| crystal | symmetry | system | theory | remark | calculated smallest valence-to-conduction band gap at the same k-point [eV] | experimental value |
|---|---|---|---|---|---|---|
| SC16 AlAs | - | (001)-oriented surface, 10.4 Å thick | HSE06@PBE | - | 2.146 | bulk AlAs (zincblende, F-43m): smallest direct gap = 2.95 eV (300 K) |
| trigonal Mg2CdO3 | P-3m1 | (10-10)-oriented surface, 10.8 Å thick | PBE0 | - | 1.460 | - |
| ZnTe | - | (10-10) film, about 11 Å thick, with Se for the outermost Te | GLLB-SC | - | 2.591 | - |
| tetragonal LaTeF | P4/nmm | (100)-oriented surface, 6.4 Å thick | DFT-HSE06 | - | 1.604 | - |
| GaAl4Sb5 | R3m | - | TPSS | - | 0.765 | Al0.8Ga0.2Sb (alloy, F-43m): band gap = 1.49 eV (300 K, cast ingot, p-type 8.6e17 to 2.8e18 cm-3, optical) |
| In4AlP5 | I-4 | (100) surface, 18.5 Å film | HSE06@PBE | - | 1.713 | Al0.2In0.8P (P63mc): band gap = 1.8 eV (nanostructure, 300 K, broad cathodoluminescence peak assigned to the shell) |
| LuYO3 | P3m1 | (11-20) surface, 5.4 Å film | DFT-PBE | - | 2.398 | - |
| tetragonal zircon BiVO4 | I41/amd | (110)-oriented surface, 7.8 Å thick | DFT-HSE06 | - | 3.459 | - |
| trigonal GaAl2AsSb2 | P3m1 | (11-20)-oriented surface, 6.4 Å thick | HSE06@PBE | - | 0.867 | - |
| CdZnSe2 | R3m | (11-20) surface, 6.2 Å film | DFT-PBEsol | - | 1.652 | bulk CdZnSe2 (alloy, F-43m): band gap = 2.1 eV (experimental value quoted from Adachi's 2009 compilation) |
| rock-salt SnSe | Fm-3m | (001) surface, 6.0 Å film | DFT-PBE | - | 0.956 | bulk SnSe (orthorhombic layered, Pnma): smallest direct gap = 1.06 eV (single crystal, 300 K, spectroscopic ellipsometry) |
| chalcopyrite CuAlS2 | - | (110)-oriented surface, 7.4 Å thick | DFT-r2SCAN | - | 2.334 | bulk CuAlS2 (chalcopyrite, I-42d): band gap = 3.49 eV |
| monoclinic SnGe2Te3 | Cm | - | HSE06@PBE | - | 0.472 | - |
| orthorhombic Na2MgCl4 | Pbam | (100)-oriented surface, 13.7 Å thick | PBEsol+D3 | - | 4.119 | - |
| rhombohedral BiSbSe2Te | R3m | - | WC | - | 0.289 | BiSbSe2Te (tetradymite solid solution, R-3m): band gap = 0.3 eV (77 K, scanning tunneling spectroscopy) |
| HfO2 | Pca21 | (100) surface, 10.5 Å film | HSE03 | doubtful: the cells may differ in a second way, such as a distortion that only some of them made, so their differences needn't come from the stated change | 5.338 | bulk HfO2 (phase not stated): smallest direct gap = 5.9 eV |
| tetragonal AlPO4 | I-4 | - | HSE06@PBE | - | 7.556 | - |
| geikielite (MgTiO3) | R-3 | (0001)-oriented surface, 9.2 Å thick | PBE+U | - | 4.207 | bulk MgTiO3 (R-3): band gap = 3.7 eV (298 K) |
| rhombohedral CdCl2 | R-3m | - | DFT-HSE06 | - | 4.837 | band gap = 6.4 eV (single crystal, near-normal-incidence reflectance) |
| orthorhombic ordered AlSe0.5S0.5 | Pmn21 | (100)-oriented surface, 5.6 Å thick | DFT (LDA) | - | 0.994 | - |
| monoclinic ordered GeS0.5Te0.5 | Cm | (010)-oriented surface, 8.1 Å thick | HSE03 | - | 1.465 | - |
| CdTe | - | - | HSE06@PBE | - | 1.295 | band gap = 1.45 eV (298 K) |
| Zn2SeS | P3m1 | (11-20) surface, 7.8 Å film | PBE0+D3(BJ)-ATM | - | 4.145 | - |
| orthorhombic ordered Hf0.5Ti0.5O2 | P21212 | (010)-oriented surface, 5.1 Å thick | DFT-PBE | - | 2.994 | - |